Computed values

We ran PBE on Cu3Au-type Pt₃In and found that its density of states within about 0.2 eV of the Fermi level is 0.778 states/eV per atom and its mean Fermi velocity is 3.865 10⁵ m/s. When zinc-blende SiGe ((001) biaxial strain, ε_∥ = -2.4%, ε_⊥ = 0) is calculated with GFN1-xTB (tight binding) (remark: without LO-TO splitting), the highest zone-center phonon frequency is 365 cm-1. In the lab, Si0.5Ge0.5 (diamond-type random alloy, Fd-3m) shows a highest zone-centre phonon of 490 cm⁻¹ (film, 300 K, Raman scattering). When orthorhombic SiGeO₄ (space group Cmmm, orthorhombic) is calculated with PBEsol, the bulk modulus is 263 GPa. We ran LDA on tetragonal PtS (-1.5% axial strain in the [001] direction) and found that its energy relative to the unstrained cell is 2.410 meV/atom and its uniaxial stress, positive in tension is -2.912 GPa. When cubic Hf₄CN₃ (space group Pm3̄m, cubic) is calculated with PBEsol, the density is 13.74 g/cm³, the mean distance to the nearest neighbour is 2.264 Å, the lattice constant a is 4.528 Å and the mean distance from the Hf site to its 6 nearest neighbours is 2.264 Å. We ran PBEsol on rhombohedral indium gallium nitride InGaN₂ (space group R3m, rhombohedral) (-0.5% axial strain in the [0001] direction) and found that its calculated band gap is 0.21 eV. In the lab, In0.5Ga0.5N (alloy, wurtzite, P63mc) shows a band gap of 1.75 eV (film, 295 K, optical absorption). When tetragonal Lu₂VPO₈ (space group I4̄m2, tetragonal) is calculated with PBEsol, the longitudinal speed of sound in a polycrystal is 6.021 km/s, the transverse speed of sound in a polycrystal is 3.107 km/s and the elastic Debye temperature is 451.0 K. When rock-salt SrTe (space group Fm-3m) (+2.4% biaxial strain in the (110) plane, other dimensions held) is calculated with LDA, the hole mass (harmonic mean over directions) is 0.316 m_e, the energy relative to the unstrained cell is 11.40 meV/atom and the mean in-plane stress, positive in tension is 2.051 GPa. When Na (space group Im-3m) is calculated with LDA, the elastic constant C44 is 7.05 GPa and the Poisson's ratio (Hill average) is 0.349. Measurements on it find a C44 of 4.19 GPa (single crystal, 299 K, adiabatic) and a Poisson's ratio of 0.315 (bcc, 90 K). We ran PBEsol on ZnSe (space group P63/mmc) and found that its formation energy is -0.39 eV/atom. Experiment gives ZnSe (F-43m) a formation enthalpy of -170 kJ/mol (give or take 0.022, at room temperature, by oxide-melt solution calorimetry). We ran PBEsol on SiTiN2 (space group R-3m) and found that its elastic constant C13 is 101.4 GPa, its elastic constant C33 is 615.5 GPa, its elastic constant C44 is 233.4 GPa, its Poisson's ratio (Hill average) is 0.164, its longitudinal speed of sound in a polycrystal is 11.02 km/s and its transverse speed of sound in a polycrystal is 6.983 km/s. We ran PBEsol on T2-MgAl₂C₂ (space group P3̄m1, trigonal) (-3% axial strain in the [112̄0] direction) (remark: without LO-TO splitting) and found that its highest zone-center phonon frequency is 678 cm-1. We ran mBJ on wurtzite ZnS (at p = 2.5 GPa) and found that its mean electron effective mass is 0.27 m_e. In experiments on ZnS (P63mc) at ambient pressure, the electron mass is 0.28 m_e (experimental value quoted from Madelung's 1992 compilation). We ran PBEsol on 2H-AgAlO₂ (at p = 4 GPa) and found that its lattice constant a is 2.857 Å, its lattice constant c is 12.12 Å, its density is 6.469 g/cm³, its mean distance to the nearest neighbour is 1.948 Å, its shortest distance from O to its first shell of neighbours is 1.907 Å and its longest distance from O to its first shell of neighbours is 2.073 Å. In experiments on AgAlO2 (2H, P63/mmc) at ambient pressure, a = 2.896, c = 12.219 Å (single crystal, X-ray diffraction). We ran PBEsol on hexagonal tantalum niobium nitride TaNbN₂ (space group P6̄m2, hexagonal) (superlattice with a 2 + 2 repeat) and found that its volume is 10.6 Å³/atom. We ran MS2 on Cs₂AgBiCl₆ double perovskite (space group Fm3̄m, cubic) (at p = 4 GPa) and found that its volume is 28.4 Å³/atom. Experiment gives Cs2AgBiCl6 (Fm-3m) at ambient pressure a volume of 31.43 Å³/atom (293 K, diffraction).